Calculated properties

1. Pd3P2S8 (P-3m1): DFT-PBEsol unit-cell parameter a 6.942 Å, c 7.259 Å [expt.: a = 6.836, c = 7.239 Å (diffraction)]